In₃Al₂As₅ (R3m, rhombohedral), at 3 gigapascals / DFT (PBEsol) / volume per atom: 24.8 A^3/atom
Te₂Se (P6₃mc, hexagonal), at 6 gigapascals / rVV10 / volume per atom: 27.9 A^3/atom
Pb₂SnZnSe₄ (Pm, monoclinic) / r2SCAN meta-GGA / volume per atom: 31.4 A^3/atom
Ti₂PdCoZn₂In₂ (P4̄m2, tetragonal) / DFT (PBEsol) / volume per atom: 15.3 A^3/atom
B20 NiSi / MACE-MPA-0 (machine-learned potential) / volume per atom: 11.2 A^3/atom; vs measured: NiSi (Pnma): volume = 12.09 Å³/atom (diffraction)
SrLaZn₂Si₂ (C2/m, monoclinic) / SOGGA / volume per atom: 22.2 A^3/atom
Nb, uniaxially strained by +0.75% along [001] / BLYP / volume per atom: 18.8 A^3/atom; vs measured: unstrained Nb (Im-3m): volume = 17.98 Å³/atom (diffraction)
NiZrF₆ (Fm3̄m, cubic), biaxial ε∥ = -0.75%, (001) plane / r2SCAN meta-GGA / volume per atom: 15.8 A^3/atom
MgLa₂Al (P4/mmm, tetragonal) / MACE-MPA-0 (machine-learned potential) / volume per atom: 29.1 A^3/atom
MgBi₂O₆ (P4₂/mnm, tetragonal), biaxial ε∥ = +0.5%, (001) plane / HSE06 hybrid DFT / volume per atom: 12.6 A^3/atom
MgCd₇SSe₇ (P3m1, trigonal), biaxial ε∥ = -1%, (0001) plane / PET-OMAD-S+D3(BJ) (machine-learned potential) / volume per atom: 26.3 A^3/atom
Co2HfSi2 (I4/mmm), at 2 GPa / DFT-LDA / volume per atom: 12.5 A^3/atom